DFT results

NiPbC2O6 (#166)
functional: HSE06
atomic volume: 12 Å^3/atom

VRuPd2 (P4/mmm)
functional: PET-OMat-S (machine-learned potential)
atomic volume: 14 Å^3/atom

HfTiN (P4/nmm)
functional: BEEF-vdW
atomic volume: 14 Å^3/atom

Zn5Cd3S4Se4 (#156)
functional: MACE-MPA-0 (machine-learned potential)
atomic volume: 24 Å^3/atom

CuScBaSe3 (#63)
functional: PBEsol
atomic volume: 23 Å^3/atom

montroydite (mercury monoxide) (#62), ε_[100] = +0.75%, uniaxial
functional: r2SCAN+D3(BJ)
atomic volume: 16 Å^3/atom
measured: unstrained HgO (Pnma): volume = 16.07 Å³/atom (diffraction)

Ni3Pt4Pd (#139), +1% (110) biaxial strain
functional: r2SCAN
remark: doubtful
atomic volume: 14 Å^3/atom

C31H16Br2N9 (P-1)
functional: r2SCAN+D3(BJ)
atomic volume: 12 Å^3/atom
measured: volume = 12.22 Å³/atom (293 K, diffraction)

GaSb3S3Te3 (Pm)
functional: r2SCAN+D3(BJ)
atomic volume: 27 Å^3/atom

Sn2Pd2YCa (#164)
functional: r2SCAN
atomic volume: 23 Å^3/atom

Ta3Sc (#225)
functional: sX-LDA
atomic volume: 18 Å^3/atom

SrMg (#221)
functional: MACE-MPA-0 (machine-learned potential)
atomic volume: 37 Å^3/atom

titanium trisulphide (#11)
functional: PET-OMat-S+D3(BJ) (machine-learned potential)
atomic volume: 18 Å^3/atom
measured: volume = 18.12 Å³/atom (293 K, diffraction)

Al3Cu4PtNi2 (#156)
functional: r2SCAN
atomic volume: 14 Å^3/atom

brucite-type H2NiO2
functional: rev-vdW-DF2
atomic volume: 8 Å^3/atom
measured: volume = 7.80 Å³/atom (293 K, diffraction)

yttrium zirconate pyrochlore
functional: PBEsol
atomic volume: 13 Å^3/atom

YCrNi4 (F-43m)
functional: r2SCAN
atomic volume: 14 Å^3/atom

MoFePb2O6 (#225)
functional: PBEsol
atomic volume: 12 Å^3/atom

MgCu7S5Se3 (P3m1)
functional: SevenNet-0 (machine-learned potential)
atomic volume: 19 Å^3/atom

TiSiSe (#129)
functional: PBEsol
atomic volume: 16 Å^3/atom

sulfurous anhydride (#41)
functional: r2SCAN+D3(BJ)
atomic volume: 17 Å^3/atom
measured: volume = 18.45 Å³/atom (143 K, diffraction)

GaIn2Zr (#139)
functional: PET-OMat-S (machine-learned potential)
atomic volume: 21 Å^3/atom

Al3CuAg4 (#10)
functional: optB86b-vdW
atomic volume: 16 Å^3/atom

Ga4PdCo2Ir (#5)
functional: r2SCAN
atomic volume: 13 Å^3/atom

Cs4Rb2SbP (P-6m2)
functional: r2SCAN0
atomic volume: 48 Å^3/atom

W3Pt (Pm-3n)
functional: PET-OMat-S (machine-learned potential)
atomic volume: 16 Å^3/atom

Sn3Si6C (#44), +1% (001) biaxial strain
functional: PET-OMAD-S (machine-learned potential)
atomic volume: 22 Å^3/atom

Ir2Co3Si5 (#123)
functional: PET-OMat-S (machine-learned potential)
atomic volume: 12 Å^3/atom

ZnCsP (#187)
functional: HSE06
atomic volume: 29 Å^3/atom

HfMnCu2S4 (#121), +1% (010) biaxial strain
functional: HSE06
atomic volume: 21 Å^3/atom

Zr4Te3Se5 (Pm)
functional: r2SCAN
atomic volume: 29 Å^3/atom

In4Sc5Ge (#123), -1.5% (110) biaxial strain
functional: PBEsol
atomic volume: 21 Å^3/atom